Simulation summary

At the r2SCAN+D3(BJ) level, a sheet of ZrSe2 (R-3m) (2 layers) shows an ionization potential (IP) of 5.95 eV. When ZrSe2 (P-3m1) is measured, the ionisation energy is 6.12 eV (single crystal, (001) face, photoemission). According to PBEsol, Ag₇Al₃ (Pm) (remark: doubtful) has an average DOS within approximately ±0.4 eV of the Fermi level of 0.248 states/eV per atom. At the HSE06 level, TaNbC (Pmc2₁) shows an average DOS within approximately ±0.4 eV of the Fermi level of 0.189 states/eV per atom, a G_H of 156.3 GPa, a VRH Young's modulus of 392.2 GPa, a maximum phonon frequency at Γ (simulation cell) of 707.9 cm⁻¹, an alloy formation enthalpy from the Pnma parent compounds Nb₂C and Ta₂C of -2.883 meV/atom and a VRH Poisson's ratio of 0.255. According to PET-OMat-S (machine-learned potential), Sc6C2Bi3 (I4/mmm) has a softest optical mode frequency at q = 0 (negative if unstable) of 44.08 cm⁻¹. At the rev-vdW-DF2 level, BaIrPdIn2 (P4/nmm) shows an average DOS within approximately ±0.4 eV of the Fermi level of 0.559 states/eV per atom. According to HSE06, the TlMnAsI₆ (112̄0) surface (P312) (slab thickness = 11.0 Å) has an ionization potential (IP) of 6.36 eV. According to HSE06, the double perovskite NaBa₂O₆I (110) surface (slab thickness = 5.9 Å) has a CBM depth below vacuum of 2.48 eV. At the LDA level, a sheet of CoSBr (C2/m) (1 layer) shows a CBM depth below vacuum of 5.09 eV. At the PBEsol level, the (101) surface of MoSi2-type Ti2Pd (I4/mmm) (14.7 Å film) shows a γ_surf of 2.24 J/m2. According to AM05, a substitutional rhenium atom in α-elemental tin (Fd-3m, No. 227) (on 1 of 32 sublattice sites) (remark: doubtful: it includes the strain energy of another functional's geometry) has a substitution energy E_sub of 3.99 eV. According to PET-OMat-S (machine-learned potential), Ta₆MoW₄Co (Imm2) has an atomic volume of 16.6 Å³/atom. At the PBEsol level, Mg₃La₄Ge (P4/mmm) shows an atomic volume of 28.7 Å³/atom.